Calculated properties

At the hybrid DFT (HSE06) level, orthorhombic MgSrB2O5 (space group #61) shows a computed least direct gap of 7.24 eV.
At the hybrid DFT (HSE06) level, orthorhombic Zn2BaN2 (space group #62) shows a computed least direct gap of 1.81 eV and a computed band gap with spin-orbit coupling of 1.81 eV.
At the r2SCANh level, tetragonal GaMg2AgS4 (space group #121) shows a computed least direct gap of 3.40 eV, a computed band gap with spin-orbit coupling of 3.28 eV, a density of 3.33 g/cm³ and an energy above competing phases of 12 meV/atom.
At the hybrid DFT (HSE06) level, rhombohedral AgSr2P (space group #166) shows a computed least direct gap of 1.14 eV and a computed band gap with spin-orbit coupling of 1.04 eV.
At the hybrid DFT (HSE06) level, orthorhombic UThCu2N2Se2 (space group #51) shows a computed least direct gap of 1.78 eV, a density of 9.18 g/cm³ and an energy above competing phases of -22 meV/atom.
According to r2SCAN+U, FeAlGe2O7 (space group P-1) has a computed least direct gap of 2.96 eV.
At the hybrid DFT (HSE06) level, B2 strontia shows a computed least direct gap of 4.39 eV and a computed band gap with spin-orbit coupling of 4.33 eV. As measured, SrO (Fm-3m) has a smallest direct gap of 5.79 eV (at X, at an unstated temperature, by optical measurements, on a single crystal) and a band gap of 5.8 eV.
At the HSEsol level, Ca2PdSn(SO4)6 (space group R3) shows a computed least direct gap of 3.12 eV, a computed band gap with spin-orbit coupling of 3.03 eV, a density of 3.09 g/cm³ and an energy above competing phases of 23 meV/atom.
At the hybrid DFT (HSE06) level, PbS (space group Cmcm) shows a computed least direct gap of 1.61 eV and a computed band gap with spin-orbit coupling of 1.22 eV. In the lab, PbS (Fm-3m) shows a band gap of 0.4 eV (298 K). In the lab, PbS (rocksalt, Fm-3m) shows a smallest direct gap of 0.41 eV (300 K).
At the hybrid DFT (HSE06) level, triclinic CsAs3O6 (space group #1) shows a computed least direct gap of 5.52 eV and a density of 2.87 g/cm³.
At the hybrid DFT (HSE06) level, claudetite I (diarsenic trioxide) shows a computed least direct gap of 5.19 eV and a computed band gap with spin-orbit coupling of 5.00 eV. Experiment gives it a band gap of 4.0 eV (monoclinic).
At the hybrid DFT (HSE06) level, cubic Li3Bi (lithium bismuthide) (space group #221) shows a computed least direct gap of 2.27 eV, a computed band gap with spin-orbit coupling of 1.55 eV, a density of 2.44 g/cm³ and an energy above competing phases of 275 meV/atom. When Li3Bi (Fm-3m) is measured, the band gap is 0.7 eV (thermal gap) and the density is 5.06 g/cm³.
At the hybrid DFT (HSE06) level, monoclinic FeO (ferrous oxide) (space group #15) shows a computed least direct gap of 2.68 eV, a density of 5.82 g/cm³ and an energy above competing phases of 7 meV/atom. Measurements on FeO (wüstite, NaCl type, Fm-3m) find a density of 5.7 g/cm³ (iron-deficient Fe1-xO).
At the hybrid DFT (HSE06) level, tetragonal Zn2CdMgSe4 (space group #82) shows a computed least direct gap of 2.47 eV and a computed band gap with spin-orbit coupling of 2.33 eV.
According to hybrid DFT (HSE06), β-magnesium molybdate (space group #12) has a computed least direct gap of 5.22 eV and a computed band gap with spin-orbit coupling of 5.18 eV. Experiment gives it a band gap of 4.97 eV (single crystal, optical absorption edge).
According to hybrid DFT (HSE06), ZnGaON (space group Pmn21) has a computed least direct gap of 2.57 eV, a computed band gap with spin-orbit coupling of 2.57 eV, a density of 5.89 g/cm³ and an energy above competing phases of -1 meV/atom.